Computed values

Within r2SCAN+U shifted to the HSE06 gap, RbMnCl3·2H2O (P-1) is found to have a static refractive index n(0) of 1.64, a clamped-ion dielectric permittivity ε(∞) of 2.68, a 589 nm refractive index of 1.65, a long-wavelength Δn of 0.067, a Δn(589 nm) of 0.071 and an Abbe value of 48.

In the lab, PbZr0.5Ti0.5O3 (alloy, P4mm) shows a refractive index of 2.54 (film, ellipsometry at 633 nm). In the lab, PbZr0.5Ti0.5O3 (perovskite, P4mm) shows an electronic permittivity of 5.64 (film, spectroscopic ellipsometry). Within r2SCAN shifted to the HSE06 gap, rhombohedral TiZrPb2O6 (No. 160) is found to have a static refractive index n(0) of 2.39, a clamped-ion dielectric permittivity ε(∞) of 5.72, a 589 nm refractive index of 2.48, a long-wavelength Δn of 0.060, a Δn(589 nm) of 0.073 and an Abbe value of 21.

monoclinic SnMg3SrN4 (No. 8) was studied in r2SCAN shifted to the HSE06 gap, where its static refractive index n(0) equals 2.30, its clamped-ion dielectric permittivity ε(∞) equals 5.30, its 589 nm refractive index equals 2.53, its long-wavelength Δn equals 0.082, its Δn(589 nm) equals 0.061 and its E_onset (direct absorption, α = 1/μm) equals 2.19 eV.

Within r2SCAN+rVV10 shifted to the HSE06 gap, triclinic C32H40N2S2 (No. 2) is found to have a static refractive index n(0) of 1.90, a clamped-ion dielectric permittivity ε(∞) of 3.60, a 589 nm refractive index of 2.18, a long-wavelength Δn of 0.626, a Δn(589 nm) of 1.232 and an E_onset (direct absorption, α = 1/μm) of 2.41 eV.

Within r2SCAN+rVV10 shifted to the HSE06 gap, triclinic Co(CH4N2S)2(SCN)2 (No. 2) is found to have a static refractive index n(0) of 1.90, a clamped-ion dielectric permittivity ε(∞) of 3.61, a 589 nm refractive index of 1.95, a long-wavelength Δn of 0.440, a Δn(589 nm) of 0.475 and an Abbe value of 24.

Within r2SCAN+rVV10 shifted to the HSE06 gap, monoclinic C10H10Br2O2 (No. 9) is found to have a static refractive index n(0) of 1.85, a clamped-ion dielectric permittivity ε(∞) of 3.41, a 589 nm refractive index of 1.94, a long-wavelength Δn of 0.537, a Δn(589 nm) of 0.680 and an E_onset (direct absorption, α = 1/μm) of 2.72 eV.

Within r2SCAN+rVV10 shifted to the HSE06 gap, Na2Ca2US6 (C2/m) is found to have a static refractive index n(0) of 2.26, a clamped-ion dielectric permittivity ε(∞) of 5.09, a 589 nm refractive index of 2.44, a long-wavelength Δn of 0.120, a Δn(589 nm) of 0.172 and an E_onset (direct absorption, α = 1/μm) of 2.79 eV.

Within r2SCAN shifted to the HSE06 gap, CsHgPdF5 (Imma) is found to have a static refractive index n(0) of 1.68, a clamped-ion dielectric permittivity ε(∞) of 2.81, a 589 nm refractive index of 1.71, a long-wavelength Δn of 0.056, a Δn(589 nm) of 0.064 and an E_onset (direct absorption, α = 1/μm) of 3.75 eV.

orthorhombic ZnCdSe2 (No. 62) was studied in r2SCAN+rVV10 shifted to the HSE06 gap, where its static refractive index n(0) equals 2.62, its clamped-ion dielectric permittivity ε(∞) equals 6.86, its 589 nm refractive index equals 2.93, its long-wavelength Δn equals 0.079, its Δn(589 nm) equals 0.138 and its E_onset (direct absorption, α = 1/μm) equals 1.94 eV.

orthorhombic C2H2O4Pb (No. 19) was studied in r2SCAN+rVV10 shifted to the HSE06 gap, where its static refractive index n(0) equals 1.83, its clamped-ion dielectric permittivity ε(∞) equals 3.35, its 589 nm refractive index equals 1.86, its long-wavelength Δn equals 0.043, its Δn(589 nm) equals 0.047 and its Abbe value equals 35.

Within r2SCAN+rVV10 shifted to the HSE06 gap, monoclinic C8H11FeO5 (No. 11) is found to have a static refractive index n(0) of 1.67, a clamped-ion dielectric permittivity ε(∞) of 2.78, a 589 nm refractive index of 1.70, a long-wavelength Δn of 0.128, a Δn(589 nm) of 0.150 and an Abbe value of 30.

Within r2SCAN+rVV10 shifted to the HSE06 gap, rhombohedral In2Zn3Se6 (No. 146) is found to have a static refractive index n(0) of 2.56, a clamped-ion dielectric permittivity ε(∞) of 6.57, a 589 nm refractive index of 2.85, a long-wavelength Δn of 0.012, a Δn(589 nm) of 0.059 and an E_onset (direct absorption, α = 1/μm) of 1.97 eV.

tetragonal Bi5AuSr8 (No. 82) was studied in r2SCAN shifted to the HSE06 gap with spin–orbit coupling, where its static refractive index n(0) equals 3.64, its clamped-ion dielectric permittivity ε(∞) equals 13.3, its 589 nm refractive index equals 3.50, its long-wavelength Δn equals 0.204, its Δn(589 nm) equals 0.199 and its E_onset (direct absorption, α = 1/μm) equals 0.72 eV.

Within r2SCAN shifted to the HSE06 gap, monoclinic Pr3Si2O7Cl3 (No. 4) is found to have a static refractive index n(0) of 1.86, a clamped-ion dielectric permittivity ε(∞) of 3.47, a 589 nm refractive index of 1.89, a long-wavelength Δn of 0.023, a Δn(589 nm) of 0.025 and an Abbe value of 46.

Within r2SCAN shifted to the HSE06 gap, monoclinic Y2RaF8 (No. 12) is found to have a static refractive index n(0) of 1.55, a clamped-ion dielectric permittivity ε(∞) of 2.40, a 589 nm refractive index of 1.56, a long-wavelength Δn of 0.015, a Δn(589 nm) of 0.016 and an Abbe value of 100.

orthorhombic SrKI2Br (No. 63) was studied in r2SCAN+rVV10 shifted to the HSE06 gap, where its static refractive index n(0) equals 1.81, its clamped-ion dielectric permittivity ε(∞) equals 3.29, its 589 nm refractive index equals 1.86, its long-wavelength Δn equals 0.034, its Δn(589 nm) equals 0.040 and its Abbe value equals 28.